Zn2SnTe2Se2 [P2], at 6 GPa
functional: B1WC
calculated VBM–CBM gap: 0.25 eV

orthorhombic Y4GaAs5 [Imm2]
functional: DFT-r2SCAN
calculated VBM–CBM gap: 1.52 eV

Sc2InN3 [P-3m1], +1% uniaxial strain along [0001]
functional: GW (G0W0@r²SCAN)
calculated VBM–CBM gap: 2.02 eV

tetragonal CaAl2Ga4 [I4/mmm]
functional: rVV10
calculated VBM–CBM gap: 0.00 eV

cubic magnesium telluride [Fm-3m]
functional: WC
calculated VBM–CBM gap: 0.47 eV
measured: MgTe (zincblende, F-43m): band gap = 3.4 eV (direct, low temperature)

monoclinic Al2SSe2 [Cc], (010)-plane biaxial strain: -1%
functional: DFT-HSE06
calculated VBM–CBM gap: 3.61 eV

tetragonal LaYV2O8 [I-4m2], under 12 GPa
functional: DFT-HSE06
calculated VBM–CBM gap: 4.62 eV

tetragonal barium tungstate
functional: evGW0@r²SCAN
calculated VBM–CBM gap: 7.54 eV

rhombohedral Ca2Pd3Ge [R-3m]
functional: SCAN+rVV10
calculated VBM–CBM gap: 0.00 eV

w-boron nitride [P63mc], +2.4% uniaxial deformation along [1-100], cell otherwise fixed
functional: DFT-HSE06
calculated VBM–CBM gap: 6.64 eV
measured: unstrained BN (hexagonal, P63/mmc): band gap = 5.96 eV (indirect)

rhombohedral ordered In0.6Al0.4As0.2Sb0.8 [R3m], under 3 GPa
functional: DFT-PBEsol
calculated VBM–CBM gap: 0.00 eV

tetragonal ordered Mg0.5Hg0.5SiP2 [I-4]
functional: AM05
calculated VBM–CBM gap: 1.50 eV

alpha-Bi2SeO5 [Aem2]
functional: M06-HF
calculated VBM–CBM gap: 10.17 eV

triclinic H2InI5 [P1]
functional: HSE06+D3(BJ)
calculated VBM–CBM gap: 3.29 eV

tetragonal molybdenum(IV) sulfide [P42/mnm]
functional: DFT-HSE06
calculated VBM–CBM gap: 0.00 eV

stannite silver zinc tin sulfide
functional: LAK
calculated VBM–CBM gap: 1.01 eV

tetragonal Ag3UO4 [I4/mmm]
functional: DFT-HSE06
remark: doubtful
calculated VBM–CBM gap: 0.22 eV

RbLiSnCl6 [P312]
functional: OFR2
calculated VBM–CBM gap: 3.22 eV

orthorhombic ordered Mg0.2Cd0.2Zn0.6O [Imm2]
functional: DFT-HSE06
calculated VBM–CBM gap: 2.23 eV

trigonal YSc3In2N6 [P3m1], (10-10)-plane biaxial strain: +4.5%
functional: optB86b-vdW
calculated VBM–CBM gap: 0.33 eV

cubic ordered RuGa0.5Al0.5 [Fm-3m]
functional: HISS
calculated VBM–CBM gap: 0.00 eV

tetragonal ScPdCu [I4mm]
functional: HISS+SOC
calculated VBM–CBM gap: 0.00 eV

monoclinic Ag2CuAl3 [Pm]
functional: DFT (LDA)
calculated VBM–CBM gap: 0.00 eV

GeSe2 [C2221]
functional: DD-r²SCANH
calculated VBM–CBM gap: 2.31 eV
measured: GeSe2 (amorphous, glass): optical gap = 2.24 eV (approximate)

fluorite-type CrO2 [Fm-3m]
functional: PBE0
calculated VBM–CBM gap: 2.15 eV

kesterite-type CZGS, (110)-plane biaxial strain: -3%
functional: DFT (LDA)
calculated VBM–CBM gap: 0.77 eV
measured: unstrained Cu2ZnGeS4 (I-4): band gap = 2.25 eV (single crystal, spectroscopic ellipsometry at room temperature)

rhombohedral In4NAs3 [R3m]
functional: DFT-HSE06
calculated VBM–CBM gap: 0.00 eV

SrCaAu2Ga2 [P-3m1]
functional: rev-vdW-DF2
calculated VBM–CBM gap: 0.00 eV

PtZn2 [I4/mmm]
functional: HSE12+SOC
calculated VBM–CBM gap: 0.00 eV

tetragonal Li2TlGaSe4 [I-4]
functional: GW (G0W0@PBEsol)
calculated VBM–CBM gap: 2.25 eV

cubic Rb3TeH [Pm-3m]
functional: DFT-HSE06
calculated VBM–CBM gap: 3.41 eV

rhombohedral carbon [R-3m], [0001] axis strained uniaxially by +1.2%
functional: vdW-DF-C09
calculated VBM–CBM gap: 0.00 eV
measured: unstrained C (diamond, Fd-3m): band gap = 5.47 eV